tetragonal BiCuBaAs in P4/nmm, #129 / r2SCAN+rVV10 / cell volume per atom 27 Å3/atom
tetragonal SnPd₁₂Mn₃ in P4/mmm, #123, 119Sn Mössbauer effect / r²SCAN / Sn IS vs. CaSnO₃ or SnO₂ 1.63 mm/s / QS(Sn) 0.04 mm/s / EFG V_zz (Sn) -0.44 ×10²¹ V/m² / Sn-site field-gradient asymmetry parameter 0.00
rhombohedral LaFeO3 in R-3c / r2SCAN+U / electron mass m* in the basal (ab) plane 19 m₀ / m_e* along c 15 m₀
Ta2MnAl3 in P63/mmc / r²SCAN / Ta 5d contribution to N(E_F) in states per eV per Ta atom 0.63 / Mn 3d contribution to N(E_F) in states per eV per Mn atom 0.86 / Al 3p contribution to N(E_F) in states per eV per Al atom 0.13
monoclinic ZnCoY₃ in C2/m, #12 / r²SCAN / cell volume per atom 24 Å3/atom
monoclinic Ti₆As₂O in C2/m, #12 / r²SCAN / elastic constant C46 8.9 GPa
monoclinic PtNi₂Na₃O₆ in C2/m, #12 / r2SCAN+U / EFG V_zz (Ni) 0.31 ×10²¹ V/m² / Ni-site field-gradient asymmetry parameter 0.34 / Ni quadrupolar coupling constant C_Q (absolute value) 1.23 MHz / highest Ni NQR frequency 0.627 MHz
tetragonal CuBaSb₂ in P4/nmm, #129 / r2SCAN+rVV10 / σ_abs/V for a small spherical nanoparticle in water at λ = 400–700 nm 22 μm²/μm³ / σ_abs/V for a small spherical nanoparticle in water at λ = 700–1350 nm 4.4 μm²/μm³
orthorhombic LiKCsBr₃ in Cmcm, #63 / HSE06 / computed direct band gap 5.64 eV / computed band gap in the presence of spin-orbit coupling 5.50 eV / computed lowest direct bandgap including spin-orbit interaction 5.50 eV
Sr2PtZn3 in Fmmm / r²SCAN / ε′(633 nm) -11 / ε_2 at 633 nm 9.7
orthorhombic PtSc in Cmcm, #63 / r²SCAN / heat of formation -1.3 eV per atom [lab value: PtSc (Pm-3m): formation enthalpy = -209.6 kJ/mol]
orthorhombic GaRhMg₃ in Cmcm, #63 / r²SCAN / intensity reflection coefficient at 450 nm 56 % / intensity reflection coefficient at 550 nm 55 % / intensity reflection coefficient at 633 nm 60 % / intensity reflection coefficient at 650 nm 60 %